Calculated properties

Formula & Symmetry & Theory & Result & lab value \\
\hline
bixbyite-type Tm₂S₃ & - & r2SCAN meta-GGA & unit-cell parameter a 12.488 Å & a = 12.449 Å (θ, Mn2O3 type) \\
Ba₂HgS₅ & Pnma & r2SCAN+D3 & unit-cell parameter a 12.200 Å; lattice parameter b 8.624 Å; lattice constant c 8.343 Å & a = 12.19, b = 8.677, c = 8.371 Å (293 K, diffraction, on the paper's own axes) \\